First-principles data

crystal & space group & system & functional & remark & result & experimental value \\
\hline
BaSrB2O5 & P1 & - & r2SCAN+D4 & doubtful & hole mass (harmonic mean over directions) 3.854 m_e & - \\
cubic Pd-Au-In compound PdAu₂In & Fm3̄m & - & DFT-HSE06 & - & density of states within about 0.2 eV of the Fermi level 0.275 states/eV per atom; mean Fermi velocity 13.96 10⁵ m/s; energy relative to the P4/mmm structure 60.16 meV/atom & - \\
hexagonal La-Cd compound LaCd₂ & P6/mmm & - & PET-OMAD-S (machine-learned potential) & - & volume 25 Å³ per atom & - \\
B4PAs2Sb & Pmm2 & - & PET-OMAD-S (machine-learned potential) & without LO-TO splitting & highest zone-center phonon frequency 743 cm⁻¹ & - \\
hexagonal cobalt selenide (CoSe) & P6₃/mmc & - & DFT-PBEsol & - & volume 14 Å³ per atom & volume 15.12 Å³/atom (diffraction) \\
tetragonal copper mercury gallium sulfide (CuHg₂GaS₄) & I4̄2m & - & PET-OMat-S (machine-learned potential) & - & bulk modulus 59 GPa & - \\
tetragonal RbCdPO₄ & I4̄ & - & optB88-vdW & - & mean electron effective mass 0.51 electron masses & - \\
rhombohedral SiBr₃ & R3̄ & P = 2 GPa & r2SCAN+D3(BJ) & - & lowest optical phonon at the zone centre (negative if imaginary) 39.66 cm⁻¹ & - \\
LiTl2AlF6 & Fm-3m & - & mBJ & - & mean electron effective mass 0.54 electron masses & - \\
monoclinic ordered GeS₀.₈Se₀.₂ & C2/m & - & PET-OMat-S (machine-learned potential) & - & formation energy -0.2 eV per atom & - \\
trigonal hafnium palladium phosphide (HfPd₂P₂) & P3̄m1 & - & PET-OMat-S (machine-learned potential) & - & shear modulus (Hill average) 57.58 GPa; Young's modulus (Hill average) 153.2 GPa; elastic constant C11 230.9 GPa; elastic constant C12 116.9 GPa; elastic constant C13 113.2 GPa; elastic constant C33 207.9 GPa & - \\
tetragonal V-Au compound VAu₃ & P4/mmm & with the lattice vectors of NbAu₃ & DFT-r2SCAN & - & resistivity times mean free path, ρλ (in the basal plane) 7.708 10⁻¹⁶ Ω m²; resistivity times mean free path, ρλ (along c) 12.99 10⁻¹⁶ Ω m² & - \\